Computed values

formula, symmetry, system, functional, remark, result, experiment
rhombohedral Cd2SiGeO6, R3, -, GGA-PBE, -, formation energy -1.70 eV/atom, -
Nb, Im-3m, -, rSCAN, -, B0 176 GPa, "bulk modulus 171 GPa (isothermal, K' fixed at ultrasonic value, high-pressure X-ray diffraction)"
trigonal Cs4NbPtF12, P-3m1, -, SevenNet-l3i5 (machine-learned potential), without LO-TO splitting, highest-frequency Γ mode without LO–TO splitting 622 1/cm, -
molybdenum ditelluride (MoTe2), -, "atomically thin sheet, uniaxial strain εyy = -0.8%, y in-plane and ⊥ shortest lattice vector", r²SCAN, -, lowest zone-center optical phonon frequency (negative if imaginary) 117.4 1/cm, -
rhombohedral MnZrO3, R-3, +0.8% strain applied along the [1-100] axis, rigid-ion Morse (force field), -, strain energy 0.480 meV atom⁻¹; uniaxial normal stress (compression negative) 1.490 GPa, -
orthorhombic PZT 50/50 (Pb2ZrTiO6), Pmm2, -0.5% equibiaxial strain in (001), GGA-PBEsol, -, computed band gap 2.26 eV, -
rhombohedral Ga3ScO6, R-3, "R-3 ordering, 29% unlike pairs", MACE-MPA-0+D3(BJ) (machine-learned potential), -, formation energy -2.47 eV/atom, -
antimony trisulfide (Sb2S3), -, "atomically thin sheet, under an in-plane biaxial strain of +2.25%", PET-OMAD-S (machine-learned potential), -, strain energy 4.366 meV atom⁻¹; mean in-plane 2D stress (positive = tensile) 0.721 N/m, -
hexagonal AgAu4Sn, P-6m2, -, GGA-PBE, -, V/N 19.2 A^3/atom, -
orthorhombic MgGaAlO4, Imma, -0.8% strain applied along the [100] axis, GGA-PBEsol, -, a-axis lattice constant 5.732 Å; unit cell dimension b 5.855 Å; lattice parameter c 8.296 Å; density ρ 4.413 g/cm^3; mean distance to the closest neighbouring atom 1.940 Å; d_min(Al–first shell) 1.927 Å, -
cubic CsRbZrI6, F-43m, -, MACE-MPA-0 (machine-learned potential), without LO-TO splitting, highest-frequency Γ mode without LO–TO splitting 176 1/cm, -
Ga2AlPAs2, C2, "+2.25% biaxial strain in the (001) plane, other dimensions held", WC, -, computed band gap 0.95 eV, -
trigonal SnSiO4, P-3m1, -, SevenNet-0 (machine-learned potential), -, lowest zone-center optical phonon frequency (negative if imaginary) -248.9 1/cm, -
rhombohedral gallium phosphide (GaP), R-3m, -1% equibiaxial strain in (11-20), GGA-PBEsol, without LO-TO splitting, highest-frequency Γ mode without LO–TO splitting 469 1/cm, "unstrained GaP (F-43m): highest zone-centre phonon 366 cm⁻¹ (300 K, infrared reflectivity)"
FeCo3, Pmm2, -2% biaxial strain in the (010) plane, GGA-PBE, -, total magnetic moment per atom 1.84 μB per atom, -
rhombohedral SrAl2ZrO6, R32, -, HSE06@PBE, -, computed minimum direct energy gap 5.467 eV, -